Calculated properties

| Crystal | Space group | Case | Functional | Remark | Result | measured |
|---|---|---|---|---|---|---|
| monoclinic Cu2GaTe4Zn | C2, monoclinic | - | r2SCAN meta-GGA | - | density of electronic states g(E) within roughly 0.4 eV on either side of the Fermi level 0.435 states/eV per atom; total energy with respect to the I-42m-ordered phase -0.732 meV atom⁻¹ | - |
| PuB12 | Fm-3m | +3% uniaxial strain along [001], other dimensions held | DFT-LDA | - | density of electronic states g(E) within roughly 0.4 eV on either side of the Fermi level 0.306 states/eV per atom; spin polarization near EF 35.81 %; maximum atom-resolved spin moment 4.229 μB | - |
| orthorhombic CoPdSi2Zr | F222, orthorhombic | F222 site ordering | GAM | - | density of electronic states g(E) within roughly 0.4 eV on either side of the Fermi level 0.631 states/eV per atom | - |
| Cd3InTa2Pd18 | I4mm | - | HSE06 hybrid DFT | - | density of electronic states g(E) within roughly 0.4 eV on either side of the Fermi level 0.338 states/eV per atom | - |
| Pd3Se4 | Fd-3m | on the lattice of Mn3Se4 | HSE12s | - | density of electronic states g(E) within roughly 0.4 eV on either side of the Fermi level 0.382 states/eV per atom | - |
| Nb2AsP | Cm | +3% uniaxial strain along [001] | PBEsol+SOC | - | density of electronic states g(E) within roughly 0.4 eV on either side of the Fermi level 0.291 states/eV per atom | - |
| FeCr2S4 | Fd-3m | +1% uniaxial strain along [001], other dimensions held | r2SCAN meta-GGA | - | density of electronic states g(E) within roughly 0.4 eV on either side of the Fermi level 0.362 states/eV per atom; spin polarization near EF 96.70 %; maximum atom-resolved spin moment 3.223 μB | unstrained FeCr2S4 (Fd-3m): ordered moment 4.2 μB (powder, for Fe, neutron diffraction) |
| cubic Ge3Y4 | I-43d, cubic | pressurized to 1.5 GPa | HSE06 hybrid DFT | doubtful: the average over energy may be far from the value at the Fermi level itself, and can even change the other way | density of electronic states g(E) within roughly 0.4 eV on either side of the Fermi level 0.356 states/eV per atom | - |